Calculations on Ge2Sc2Te5 in P-3m1 with rev-vdW-DF2 yield a lattice constant a of 4.169 Å, a lattice parameter c of 17.06 Å, a theoretical density of 5.645 g/cm^3 and a mean nearest-neighbor separation of 2.917 Å.
Calculations on B2NP in P-6m2 (at 1.5 GPa) with PBE+D3(BJ) yield a lattice constant a of 2.903 Å, a lattice parameter c of 6.354 Å, a theoretical density of 2.386 g/cm^3, a mean nearest-neighbor separation of 1.676 Å, a shortest B nearest-neighbour distance of 1.676 Å and a longest B–X distance (X = first-shell neighbor) of 1.676 Å.
With DFT (PBEsol), we obtain for Cu2ZnGeTe4 in I-42m (+1.5% uniaxial strain along [001]) a lattice constant a of 5.957 Å, a lattice parameter c of 12.03 Å, a theoretical density of 6.032 g/cm^3, a mean nearest-neighbor separation of 2.560 Å, a shortest Te nearest-neighbour distance of 2.530 Å and a longest Te–X distance (X = first-shell neighbor) of 2.649 Å. In the lab, unstrained Cu2ZnGeTe4 (stannite, I-42m) shows a = 5.977, c = 11.883 Å (300 K) and a density of 6.067 g/cm³ (300 K, X-ray).
With DFT (PBE), we obtain for Ag2AuIn in P3m1 a lattice constant a of 3.065 Å, a lattice parameter c of 9.528 Å, a theoretical density of 11.30 g/cm^3 and a mean nearest-neighbor separation of 2.937 Å.
With DFT (PBEsol), we obtain for PdPtSe2Te2 in P3m1 (+1% strain applied along the [11-20] axis) a lattice constant a of 3.910 Å, a lattice parameter c of 19.54 Å, a theoretical density of 9.115 g/cm^3, a mean nearest-neighbor separation of 2.597 Å, a shortest Pt nearest-neighbour distance of 2.568 Å and a longest Pt–X distance (X = first-shell neighbor) of 2.656 Å.
Calculations on clinopyroxene CaFeO6Si2 with PBE+U yield a lattice constant a of 9.961 Å, a lattice constant b of 9.150 Å, a lattice parameter c of 5.331 Å and a conventional unit cell angle β of 105.2 °. When it is measured, a = 9.843, b = 9.007, c = 5.24 Å (1.4 K, powder neutron diffraction, on the paper's own axes).
With DFT-LDA, we obtain for HfOF2 in P4/mmm (at 3 GPa) a lattice constant a of 4.047 Å, a lattice parameter c of 3.895 Å, a theoretical density of 6.053 g/cm^3, a mean nearest-neighbor separation of 1.985 Å and a ⟨d⟩ from the Hf site to its 6 NNs of 1.998 Å.
With PBE+U, we obtain for Cr3Nb5O21V in Cm a lattice constant a of 20.49 Å, a lattice constant b of 3.849 Å, a lattice parameter c of 12.06 Å and a conventional unit cell angle β of 121.0 °.
With r2SCAN meta-GGA, we obtain for Al2B5N8Sc in Cm a lattice constant a of 9.722 Å, a lattice constant b of 5.660 Å, a lattice parameter c of 4.913 Å, a theoretical density of 3.477 g/cm^3, a mean nearest-neighbor separation of 1.655 Å and a conventional unit cell angle β of 110.6 °.
Calculations on CGe2Si in Pmm2 (at 3 GPa) with DFT (PBEsol) yield a lattice constant a of 3.308 Å, a lattice constant b of 3.766 Å, a lattice parameter c of 10.41 Å, a theoretical density of 4.747 g/cm^3, a mean nearest-neighbor separation of 2.142 Å and a shortest C nearest-neighbour distance of 1.903 Å.
With DFT (PBE), we obtain for Pb2ZrTiO6 in Pmm2 (-1% uniaxial strain along [001]) a lattice constant a of 4.045 Å, a lattice constant b of 8.005 Å, a lattice parameter c of 4.407 Å, a theoretical density of 7.557 g/cm^3, a mean nearest-neighbor separation of 2.046 Å and a shortest Pb nearest-neighbour distance of 2.489 Å.
With DFT (PBEsol), we obtain for ScInN2 in R-3m (+2.4% biaxial strain in the (0001) plane) a lattice constant a of 3.330 Å, a lattice parameter c of 15.36 Å, a theoretical density of 6.343 g/cm^3, a mean nearest-neighbor separation of 2.291 Å, a shortest N nearest-neighbour distance of 2.272 Å and a longest N–X distance (X = first-shell neighbor) of 2.348 Å.
Calculations on Be3CoF9Na in Cc with PBE+U yield a lattice constant a of 11.15 Å, a lattice constant b of 6.460 Å, a lattice parameter c of 9.744 Å and a conventional unit cell angle β of 90.30 °.
With DFT (PBE), we obtain for C8NdNi2Tb in I4/mmm a lattice constant a of 7.607 Å and a lattice parameter c of 7.841 Å.
With PBE+U, we obtain for Li2Mn3O6 in P-1 a lattice constant a of 5.057 Å, a lattice constant b of 5.077 Å and a lattice parameter c of 5.263 Å.
Calculations on NaSiVO5 in C2/c with PBE+U yield a lattice constant a of 6.654 Å, a lattice constant b of 8.584 Å, a lattice parameter c of 7.088 Å and a conventional unit cell angle β of 115.5 °.